Simulation summary

## SrPbLa₂CoTe₂O₁₂ (space group R3), fixed BaSrLa₂CoTe₂O₁₂ cell
r2SCAN50 results
largest spin moment on one atom: 2.822 μB

## NaLi2MoF6 (space group R-3)
r2SCAN results
remark: doubtful: two programs disagree under PBEsol
largest spin moment on one atom: 2.588 μB

## Ca₂CuWO₆ (space group C2/m), fixed Sr₂CuWO₆ cell
HSE06 results
largest spin moment on one atom: 0.762 μB

## KNiRhCl₆ (space group P312)
r2SCAN results
largest spin moment on one atom: 1.599 μB

## HfZrVS6 (space group Cm), spins alternating (001) planes
HSE06+D3(BJ) results
largest spin moment on one atom: 1.111 μB

## GdSCl (space group P4/nmm)
TASK results
largest spin moment on one atom: 6.775 μB

## PuPd₂Si₂ (space group I4/mmm)
HSE06 results
remark: doubtful: the result may have an error that comes from the set-up or the analysis
largest spin moment on one atom: 4.831 μB

## Ra₂LaOsO₆ (space group Fm3̄m)
HSE06 results
largest spin moment on one atom: 2.223 μB

## Mo₄MnGaSe₈ (space group F4̄3m), -3% equibiaxial strain in (111)
HSE06 results
largest spin moment on one atom: 3.530 μB

## LiFeHfTiO₆ (space group R3)
r2SCAN+rVV10 results
largest spin moment on one atom: 3.999 μB

## VTe (space group Cmcm), +2.4% uniaxial strain along [100]
r2SCAN results
largest spin moment on one atom: 2.258 μB

## CuMoF6 (space group P-3)
PBEsol results
largest spin moment on one atom: 2.272 μB
energy relative to the R-3 order: 210.1 meV/atom

## Rb3ErV2O8 (space group P-3m1), +2.4% biaxial strain in the (11-20) plane, other dimensions held
TM results
remark: not the ground state
largest spin moment on one atom: 2.933 μB

## C₂₀H₁₆Br₄FeS₈Se₈ (space group P1̄), -2.4% (010) biaxial strain, out-of-plane dimension fixed
HSE06+D3(BJ) results
largest spin moment on one atom: 3.991 μB

## CsK₂MnSe₄ (space group I4̄2m), 120° magnetic spiral
B1WC results
largest spin moment on one atom: 2.445 μB
energy relative to the parallel start: -9.031 meV per Mn atom

## CsK2RhO2 (space group I4/mmm), +3% biaxial strain in the (001) plane
PBEsol+SOC results
largest spin moment on one atom: 1.302 μB
largest orbital moment on one atom, in size: 0.023 μB

## UPtGa₅ (space group P4/mmm)
HSEsol results
remark: doubtful
largest spin moment on one atom: 1.881 μB
experiment: ordered moment = 0.24 μB (for U, neutron diffraction)

## Na₂OsCl₆ (space group R3̄), -1% equibiaxial strain in (0001)
PBEsol+SOC results
largest spin moment on one atom: 1.057 μB
largest orbital moment on one atom, in size: 0.353 μB

## NdNi4Cu (space group Cmmm), +1.5% biaxial strain in the (001) plane
vdW-DF2 results
largest spin moment on one atom: 2.954 μB

## ReOF₄ (space group C2/c)
r2SCAN+rVV10 results
remark: doubtful: two programs disagree under rVV10
largest spin moment on one atom: 0.438 μB

## Sr₂NiO₄ (space group Fd3̄m)
r2SCAN results
largest spin moment on one atom: 2.028 μB

## ordered Ba₀.₅Sr₀.₅RuO₃ (space group Imm2)
HSE06 results
largest spin moment on one atom: 1.431 μB

## AmOBr, 2D sheet
TM results
largest spin moment on one atom: 5.977 μB

## TlFeH₆ (space group R3̄)
HSE06 results
remark: not the ground state
largest spin moment on one atom: 2.503 μB